{"compound": "HfPt2SSe5", "system": "2D form", "method": "PW91", "remark": "doubtful", "IP [eV]": 5.54}
{"compound": "Ge3Si", "space_group": "R3m", "system": "+2.4% biaxial strain in the (11-20) plane, other dimensions held", "method": "PBEsol", "lowest optical-branch frequency at the BZ center (negative for an imaginary mode) [cm⁻¹]": 69.16}
{"compound": "HfSi5C6", "space_group": "No. 6", "method": "MACE-MPA-0 (machine-learned potential)", "remark": "without LO-TO splitting", "highest Γ-point phonon frequency [cm⁻¹]": 792}
{"compound": "beta′-MgAg", "method": "PET-OMAD-S (machine-learned potential)", "average volume per atom [Å^3/atom]": 17.7, "expt.": "volume 18.16 Å³/atom (diffraction)"}
{"compound": "ZrSiS", "space_group": "No. 129", "system": "-1% (001) biaxial strain", "method": "LDA", "remark": "without LO-TO splitting", "highest Γ-point phonon frequency [cm⁻¹]": 392, "expt.": "unstrained ZrSiS (tetragonal PbFCl-type, P4/nmm): highest zone-centre phonon 347 cm⁻¹ (single crystal, 300 K, Raman spectroscopy)"}
{"compound": "Na2PbPBr", "space_group": "Cmmm", "method": "r2SCAN", "theoretical density [g cm⁻³]": 4.206, "mean nearest-neighbour distance [angstrom]": 2.818, "unit cell dimension a [angstrom]": 6.208, "lattice constant b [angstrom]": 8.692, "lattice parameter c [angstrom]": 5.328, "average distance from the Na site to its 8 nearest neighbors [angstrom]": 3.201}
{"compound": "ordered In0.75Ga0.25P", "space_group": "No. 160", "method": "PBEsol", "unit cell dimension a [angstrom]": 4.080, "lattice parameter c [angstrom]": 40.07, "theoretical density [g cm⁻³]": 4.642, "mean nearest-neighbour distance [angstrom]": 2.470, "shortest P–neighbor distance in the first coordination shell [angstrom]": 2.353, "maximum distance from P to its first-shell neighbors [angstrom]": 2.550}
{"compound": "TiNbRu4RhAl3", "space_group": "No. 38", "method": "PET-OMat-S (machine-learned potential)", "formation energy from the elements [eV/atom]": -0.69}
{"compound": "Cu3Zn", "space_group": "No. 47", "method": "PBEsol", "formation energy from the elements [eV/atom]": -0.06, "expt.": "Cu3Zn (phase not stated): formation enthalpy -30.1 kJ/mol (298 K)"}
{"compound": "Al2AsSb", "space_group": "C222", "system": "-4.5% uniaxial strain along [100]", "method": "PET-OMat-S (machine-learned potential)", "strain energy [meV atom⁻¹]": 9.973, "applied uniaxial stress (σ > 0 for tension) [GPa]": -2.508}
{"compound": "Ba2MgBr6", "space_group": "No. 164", "method": "PBE", "theoretical density [g cm⁻³]": 4.080, "mean nearest-neighbour distance [angstrom]": 3.034, "unit cell dimension a [angstrom]": 5.492, "lattice parameter c [angstrom]": 12.12, "average distance from the Br site to its first coordination shell [angstrom]": 3.521}
{"compound": "AlB3N4", "space_group": "No. 44", "system": "at 6 GPa", "method": "PBE+D3", "remark": "doubtful", "conduction-band effective mass [mₑ]": 0.73}
{"compound": "Y5InN6", "space_group": "No. 10", "method": "PBEsol", "average distance from the Y site to its 6 nearest neighbors [angstrom]": 2.410}
{"compound": "In2AlSbAs2", "space_group": "P3m1", "system": "-0.8% biaxial strain in the (0001) plane", "method": "PET-OMat-S+D3(BJ) (machine-learned potential)", "average volume per atom [Å^3/atom]": 28.2}
{"compound": "Sr2AlBiO6", "space_group": "No. 225", "system": "using the Sr2FeBiO6 cell parameters", "method": "r2SCAN", "calculated E_g^dir [eV]": 0.177}
{"compound": "MnI2", "system": "2D form", "method": "PBEsol", "remark": "not the ground state", "IP [eV]": 5.26}
{"compound": "Cd2Si2Sb3I3", "space_group": "No. 8", "method": "rev-vdW-DF2", "remark": "doubtful", "unit cell dimension a [angstrom]": 21.14}
{"compound": "ordered Ge0.5Si0.5O2", "space_group": "No. 113", "system": "at 2.5 GPa", "method": "PBE0@PBE", "calculated E_g^dir [eV]": 5.993}
{"compound": "HfNbNO3", "space_group": "P21", "system": "-1.5% biaxial strain in the (001) plane, other dimensions held", "method": "SevenNet-l3i5 (machine-learned potential)", "strain energy [meV atom⁻¹]": 8.079, "half-trace of the in-plane stress tensor (compression negative) [GPa]": -7.800}
{"compound": "Cu6GaPb", "space_group": "No. 25", "system": "uniaxially strained by -1% along [100]", "method": "optB88-vdW", "average volume per atom [Å^3/atom]": 14.4}
{"compound": "NaLi2F3", "space_group": "No. 10", "system": "+0.5% (010) biaxial strain", "method": "PBEsol", "unit cell dimension a [angstrom]": 5.244, "lattice constant b [angstrom]": 2.990, "lattice parameter c [angstrom]": 7.416, "theoretical density [g cm⁻³]": 2.681, "mean nearest-neighbour distance [angstrom]": 2.094, "shortest Na–neighbor distance in the first coordination shell [angstrom]": 2.167}
{"compound": "wurtzite AlN", "space_group": "P63mc", "system": "+3% uniaxial strain along [11-20], other dimensions held", "method": "PBEsol", "directionally averaged hole effective mass (harmonic mean) [mₑ]": 0.638, "strain energy [meV atom⁻¹]": 10.51, "applied uniaxial stress (σ > 0 for tension) [GPa]": 10.66}
{"compound": "V6AuSi", "space_group": "No. 200", "method": "PW91", "magnetic moment [Bohr magnetons per atom]": 0.00}
{"compound": "AlTaO4", "space_group": "Cmmm", "system": "at 3 GPa", "method": "GW (G0W0 from PBE)", "calculated E_gap [eV]": 3.55}